When the (001) face of BiSn [Cmce] (9.7 Å thick) is calculated with PBE, the work function Φ is 3.9 eV.

When the (001) face of TiO2-II [Pbcn] (12.2 Å thick) is calculated with r2SCAN+rVV10, the CBM depth below vacuum is 4.4 eV. As measured, TiO2 (rutile, P42/mnm) has an electron affinity of 4 eV.

We ran r2SCAN on the (101) face of InRbTe2 [I4/mcm] (8.5 Å thick) and found that its CBM depth below vacuum is 3.1 eV.

We ran PBEsol on the (001) face of monoclinic HfO2 [P2_1/c] (10.5 Å thick) and found that its CBM depth below vacuum is 3.0 eV. Experimentally, HfO2 (phase not stated) has an electron affinity of 2.7 eV.

We ran PBEsol on In2AlAs2Sb [Imm2] (remark: doubtful) and found that its isotropic shear modulus μ (Hill approximation) is 26.80 GPa, its VRH-averaged elastic modulus E is 68.89 GPa, its VRH Poisson's ratio is 0.285, its hardness (Vickers, empirical estimate) is 4.046 GPa, its vL (polycrystal) is 4.166 km s⁻¹ and its transverse elastic wave velocity in the polycrystal is 2.283 km s⁻¹.

We ran PBEsol on Al substituting for Cd in perovskite CdCsF3 (x_Al = 25%) and found that its a is 4.438 Å, its average distance from the impurity site to the 6 nearest atoms is 1.857 Å and its volume change per atom is -1.329 %.

We ran PET-OMat-S (machine-learned potential) on antifluorite Na2Te and found that its mean atomic volume is 33 A^3/atom. As measured, Na2Te (Fm-3m) has a volume of 32.60 Å³/atom (diffraction).

When Sn substituting for Al (site 2 of 5) in Al7Cu [P2/m] (1-in-28 replacement) is calculated with r2SCAN+rVV10, the DOS within ~0.4 eV of EF is 0.368 states/eV per atom.

When a neutral Hf-on-Zr antisite (site 1 of 2) in Zr3HfO8 [Amm2] (supercell of 24 atoms) is calculated with HSE06@PBE, the calculated largest gap near EF is 6.210 eV and the calculated E_LUMO − E_HOMO is 6.210 eV.

We ran PBE+D3(BJ) on ZrHfSe4 [P2_1/m] and found that its a is 8.839 Å, its unit cell dimension b is 3.729 Å, its unit cell dimension c is 8.846 Å, its ρ_calc is 6.684 g cm⁻³, its mean nearest-neighbor separation is 2.671 Å and its cell angle beta (conventional cell) is 93.62 deg.

When a neutral As vacancy (next to 3 Al and 1 Ga) in GaAl2As3 [P3m1] (under +1% of biaxial strain in the (0001) plane ({111} on the underlying cubic axes), 54-atom cell) is calculated with HSE06, the calculated E_LUMO − E_HOMO is 0.234 eV and the maximum atom-resolved spin moment is 0.184 Bohr magnetons.

We ran MACE-MPA-0 (machine-learned potential) on the (010) face of FeAsS [P2_1/c] (14.0 Å thick) and found that its surface energy per unit area is 1.1 J/m².

When Ge substituting for As in chalcopyrite BeSiAs2 (1-in-16 replacement) is calculated with r2SCAN, the a is 5.326 Å, the unit cell dimension c is 10.72 Å, the average distance from the impurity site to the 4 nearest atoms is 2.330 Å and the volume change per atom is 0.105 %.

We ran PBEsol+D3(BJ) on F substituting for O (next to 1 Cd and 3 Sn) in Sn2CdO3 [C2/m] (1-in-18 replacement) (remark: doubtful: it includes the strain energy of another functional's geometry) and found that its energy of substitution is 0.0 eV.

We ran PBE on the (110) face of RhVHf2 [P4/mmm] (9.1 Å thick) and found that its DOS within ~0.2 eV of EF is 1.047 states/eV per atom.

When a neutral Al vacancy defect in CuAl2 [P-3m1] (27-atom supercell under +2% (0001) biaxial strain ({111} of the parent cubic lattice)) is calculated with PBE (remark: doubtful), the DOS within ~0.4 eV of EF is 0.359 states/eV per atom.

When Nb substituting for Ti in TiZrO4 [I-4m2] (-1% biaxial strain in the (001) plane, 1/5 doping) is calculated with r2SCAN, the calculated largest gap near EF is 3.161 eV and the calculated E_LUMO − E_HOMO is 0.000 eV. Experiment gives undoped TiZrO4 (alloy, Pbcn) a band gap of 3.65 eV (diffuse reflectance at room temperature).

We ran PBEsol on the (100) face of MnLiPO4 [I-4] (9.7 Å thick) and found that its total magnetic moment per atom is 0.7 μ_B/atom.

We ran r2SCAN on the (110) surface of Ni2GaAl [Fm-3m] (4.1 Å film) and found that its mean nearest-neighbor separation is 2.466 Å, its z_max − z_min of the slab's atomic positions is 2.243 Å and its minimum nearest-neighbour distance is 2.458 Å.

We ran r2SCAN on C substituting for N (next to 3 Ge and 1 Si) in SnGe4SiN8 [C2/m] (x_C = 6.25%) and found that its maximum atom-resolved spin moment is 0.317 Bohr magnetons.

When the (100) face of AlSc5N6 [C2/m] (6.6 Å thick) is calculated with PBE, the ionization potential (IP) is 3.3 eV.

We ran PET-MAD-S 1.6 (machine-learned potential) on 1T'-MoTe2 (remark: doubtful: it includes the strain energy of another functional's geometry) and found that its formation enthalpy is -0.3 eV atom⁻¹. Experimentally, MoTe2 (P21/m) has a formation enthalpy of -84 kJ/mol (powder, 298.15 K, quoted from O'Hare and Hope).

When HgZnSSe [P3m1] is calculated with MACE-MPA-0+D3(BJ) (machine-learned potential), the mean atomic volume is 24 A^3/atom.

When the (110) face of GaScAlN3 [I4mm] (6.5 Å thick) is calculated with vdW-DF, the CBM depth below vacuum is 2.6 eV.

We ran PBE on the (110) face of ZnMg3O4 [P4/mmm] (6.3 Å thick) and found that its CBM depth below vacuum is 2.0 eV.

We ran PBEsol+D3(BJ) on In2NAs [P3m1] and found that its DOS within ~0.2 eV of EF is 0.192 states/eV per atom and its mean carrier speed at the Fermi energy is 3.865 10⁵ m/s.

We ran PBEsol0 on Al substituting for Zn (site 2 of 2) in Zn2Cd3MgS6 [P3m1] (1-in-6 replacement) (remark: doubtful) and found that its M_tot per cell is 0.000 Bohr magnetons and its maximum atom-resolved spin moment is 0.000 Bohr magnetons.

When InSc2YN4 [R-3m] is calculated with PBEsol, the a is 3.277 Å and the unit cell dimension c is 31.69 Å.

When CdZnO2 [P4/mmm] is calculated with r2SCAN (remark: doubtful: the gap is so narrow that the bands may be crossed or inverted), the calculated minimum direct band gap is 1.852 eV.

We ran vdW-DF-cx on Sb substituting for Si in Ge3Si [R3m] (1-in-7 replacement) (remark: doubtful: it includes the strain energy of another functional's geometry) and found that its energy of substitution is 0.7 eV.

We ran PBE on MoTa3S6 [R3] and found that its DOS within ~0.4 eV of EF is 0.523 states/eV per atom.

We ran r2SCAN on HfTi3N4 [P4/mmm] and found that its DOS within ~0.4 eV of EF is 0.406 states/eV per atom.